First-principles data

Q: What does MACE-MPA-0 (machine-learned potential) give for YScN2 (P3m1)?
A: The volume is 13.2 Å³ per atom.

Q: What does DFT-PBE give for CaPbSn2O6 (I-42m) (remark: doubtful)?
A: The directional harmonic mean hole mass ⟨1/mh*⟩⁻¹ is 1.361 m0.

Q: What does DFT-r2SCAN give for a sheet of MoZrTaTe6?
A: The magnetic moment per atom is 0.17 μ_B/atom.

Task: estimate the DFT-PBEsol result for YLuSe2F2 (R-3m) ((0001) plane strained biaxially by +1.6%).
Answer: volume 20.6 Å³ per atom

Task: estimate the MS2 result for Ti5Sn3 (P63/mcm).
Answer: calculated E_gap 0.00 eV

Task: estimate the DFT-PBEsol result for Ba2ScNbO6 (P4/mmm) ((001) plane strained biaxially by -2%).
Answer: energy relative to the unstrained structure 13.40 meV/atom and avg. in-plane stress (+ = tension) -7.889 GPa

Task: estimate the DFT-r2SCAN result for Ta2CSi (Pmmn).
Answer: density 11.89 g/cc, average nearest-neighbor distance 2.246 Å, a-axis length 3.083 Å, unit-cell edge length b 4.785 Å, lattice parameter c 7.610 Å and mean distance between the tantalum site and the 6 closest atoms 2.479 Å

Q: What does PBE+SOC give for TiTaGe2Si2 (F222)?
A: The calculated E_gap is 0.00 eV.

Task: estimate the DFT-PBE result for CoSbS (P213) (uniaxial strain ∥ [001]: -1%).
Answer: calculated E_gap 0.51 eV
As measured, CoSbS (Pbca) has a band gap of 0.69 eV (undoped, from high-temperature resistivity, Arrhenius fit of resistivity).

Task: estimate the SevenNet-l3i5+D3(BJ) (machine-learned potential) result for HgZn7S6Se2 (Cm).
Answer: E_f -0.72 eV/atom

Q: What does DFT-PBEsol give for ZnMnO3 (I4/mcm) (remark: doubtful: the gap is so narrow that the bands may be inverted)?
A: The directional harmonic mean hole mass ⟨1/mh*⟩⁻¹ is 2.245 m0.

Q: What does WC give for Ba2BiNbO6 (P4/mmm) (at 6 GPa)?
A: The DOS within ~0.2 eV of EF is 0.130 states/eV per atom.

Q: What does optB88-vdW give for ordered Si0.5Ge0.5 (P-6m2)?
A: The calculated direct gap Eg,dir is 0.409 eV.

Task: estimate the PW91 result for Ni.
Answer: magnetic moment per atom 0.59 μ_B/atom
In experiments on it, the saturation moment per atom is 0.604 μB (extrapolated to 0 K).

Task: estimate the DFT-PBE result for VReIrPt (Pmm2) ((001) plane strained biaxially by -3%).
Answer: a-axis length 2.643 Å, unit-cell edge length b 4.264 Å, lattice parameter c 4.918 Å, density 18.71 g/cc, average nearest-neighbor distance 2.637 Å and minimum first-shell distance around Pt 2.641 Å

Task: estimate the HSE03 result for wurtzite ZnTe (P63mc).
Answer: calculated E_gap 2.09 eV
Experiment gives ZnTe (P63mc) a band gap of 2.3 eV (nanostructure, micro-photoluminescence of single nanowires at room temperature).

Q: What does DFT-r2SCAN give for SrVF6 (Cmme)?
A: The largest on-site spin moment is 1.000 Bohr magnetons.

Q: What does EAM (force field) give for MoAl2 (P4/mmm) (remark: without LO-TO splitting)?
A: The highest optical phonon frequency at Γ is 257 cm^-1.

Task: estimate the DFT-PBE result for KLaHf2O6 (P4/mmm) (remark: doubtful).
Answer: effective mass of electrons 1.25 m0

Task: estimate the PET-OMat-S (machine-learned potential) result for VMoB4 (P-6m2).
Answer: volume 8.8 Å³ per atom

Q: What does DFT-PBE give for Al5B2P7 (Imm2) (biaxially strained by +3% in the (001) plane, cell otherwise fixed)?
A: The effective mass of electrons is 0.36 m0.

Q: What does DFT-PBE give for CdSn2O3 (C2/m) (+2.4% uniaxial strain along [010])?
A: The effective mass of electrons is 0.45 m0.

Task: estimate the DFT-r2SCAN result for Na6SbBi (P-6m2) (+1% uniaxial strain along [1-100], other dimensions held).
Answer: energy relative to the unstrained structure 0.393 meV/atom and longitudinal stress in uniaxial tension (+) or compression (−) 0.416 GPa

Q: What does MACE-MPA-0 (machine-learned potential) give for TiNbNO3 (P21) (remark: without LO-TO splitting)?
A: The highest optical phonon frequency at Γ is 709 cm^-1.